tetragonal Te (space group P41)
functional: DFT-LDA
volume: 30.9 Å³ per atom
experiment: Te (P3121): volume 34.00 Å³/atom (diffraction)

Zn2Ge2Bi3As (space group C2), on the lattice of Zn2Sn2Bi3As
functional: SG4
density of states within about 0.2 eV of the Fermi level: 0.114 states/eV per atom

hexagonal Nb4InC2O (space group P-6m2)
functional: r2SCAN-L
volume: 13.8 Å³ per atom

rhombohedral SrPtAl2 (space group R3m)
functional: DFT (r2SCAN)
density: 5.941 g/cm³
mean distance to the nearest neighbour: 2.702 Å
lattice constant a: 4.367 Å
lattice constant c: 17.09 Å
mean distance from the Sr site to its 11 nearest neighbours: 3.452 Å